DFT results

Crystal & Space group & System & expt. & Functional & Remark & Result \\
\hline
cubic perovskite lead metastannate & - & - & PbSnO3 (Fd-3m): band gap 2.8 eV (powder, UV-vis diffuse reflectance) & LDA & - & calculated minimum direct band gap 2.370 eV \\
titanium orthosilicate & Fmmm & - & - & rigid-ion Morse (force field) & - & Voigt–Reuss–Hill shear modulus 23.16 GPa; Hill-averaged Young's modulus 64.44 GPa; νH 0.391; polycrystalline P-wave velocity 8.327 km/s; polycrystalline shear wave velocity 3.524 km/s; Debye characteristic temperature from elastic data 431.6 K \\
MoTiC2 & P3m1 & - & - & PET-OMAD-S (machine-learned potential) & - & V/N 12 Å3/atom \\
Mg2CdCu3O6 & P3m1 & - & - & PBE & doubtful & magnetization M 0.2 Bohr magnetons per atom \\
In4PSb3 & Cm & +2.4% biaxial strain in the (010) plane & - & PBEsol & - & longest In–neighbour distance in the first coordination sphere 2.917 Å; strain perpendicular to the (010) plane -1.560 % \\
Ga3AlAs4 & P3m1 & - & - & r²SCAN & without LO-TO splitting & highest Γ-point phonon frequency 371 cm⁻¹ \\
β-MoGe2 & I4/mmm & - & - & SevenNet-l3i5 (machine-learned potential) & without LO-TO splitting & highest Γ-point phonon frequency 263 cm⁻¹ \\
PbIn2ZrO6 & R32 & - & - & r²SCAN & - & V/N 14 Å3/atom \\